formula, symmetry, case, method, V/N [Å3/atom], expt.
zirconium molybdenum nitride (ZrMoN₂), P-6, -, r2SCAN-L, 11.8, -
intermetallic TaNbMoRh, P4mm, -, HSEsol, 15.8, -
cesium silver oxide (CsAgO₂), C2/c, -, HSEsol+SOC, 23.7, -
CdZn₄Te₄S, I-4, -, HSE06, 28.0, -
Zr₄GeC₂As, P-6m2, -, HSE06, 16.3, -
MgHg₂ZnTe₂S₂, Fmm2, -, PBEsol, 27.4, -
B2 NiMn, Pm-3m, -, LDA, 11.3, volume 13.23 Å³/atom (diffraction)
indium sulfide (InS), Pnnm, +0.5% biaxial strain in the (100) plane, N12, 24.6, unstrained InS (Pnnm): volume 23.29 Å³/atom (diffraction)
SiGe, R3, at 5 GPa, Tersoff (force field), 18.6, -
Sr2PbGe3Sb3As, Cm, -, MACE-MPA-0 (machine-learned potential), 30.1, -
GaInAs2, R-3m, -, HSE06, 20.8, -
yttrium osmium phosphide (YOs₂P₂), I4/mmm, -, SG4, 15.5, -
V2Pd, P4/nmm, -, vdW-DF-cx, 13.6, -
zirconium gallium sulfide (Zr₂GaS₄), P2/m, -, r2SCAN, 24.1, -
bismuth oxide (Bi₄O₇), P-1, -3% biaxial strain in the (100) plane, PBEsol, 14.8, unstrained Bi4O7 (P-1): volume 15.47 Å³/atom (diffraction)
In₄GaP₄As, I-4m2, at 0.5 GPa, HSE06, 24.9, -
BeCdSn2As4, I-4, -, HSE06, 25.1, -
TlSiS3, P-31m, +1% biaxial strain in the (0001) plane, r2SCAN+D4, 23.2, -
intermetallic La₅YAu₄In₂, I4mm, -, r2SCAN, 27.5, -
Li₂TeBr₆, R-3, -, HSE06+D3, 28.4, -
Cd₂Br₃Cl₃, C2, at 0.5 GPa, PBEsol, 29.9, -
intermetallic Mo₂IrNi, Pmmm, -, TM, 13.9, -
Ca4Mg4SeSTe6, Pm, -, r2SCAN, 34.2, -
intermetallic HfIrCu, Cmcm, -1.6% biaxial strain in the (010) plane, AM05, 15.5, -
rhodium gallium sulfide (RhGaS), Pmn2₁, -2% uniaxial strain along [010], HSE06, 16.0, -
Zn₆Se₂TeS₃, P1, -, PET-MAD-S 1.6 (machine-learned potential), 22.0, -
Mo₄B₂SnGe, P-6m2, -, r2SCAN-L, 14.4, -
intermetallic TaW₂Nb, Immm, -, PET-OMat-S (machine-learned potential), 17.1, -
Ti2WNi, Fm-3m, +1.5% uniaxial strain along [001], LDA, 13.9, -
K₂CdCl₂Br₂, I4/mmm, -, WC, 31.7, -
La₂Ni₂O₃N, Fmmm, -, MACE-MPA-0 (machine-learned potential), 13.6, -
Ga₄AsBi₃, I-42m, -, vdW-DF3-opt2, 29.9, -